Simulation summary

In experiments on Li3N (hexagonal alpha-Li3N, P6/mmm), the band gap is 2.18 eV (single crystal, optical measurement). HSE06@PBE predicts that beta-trilithium nitride [P6₃/mmc, #194] has a calculated bandgap of 2.33 eV.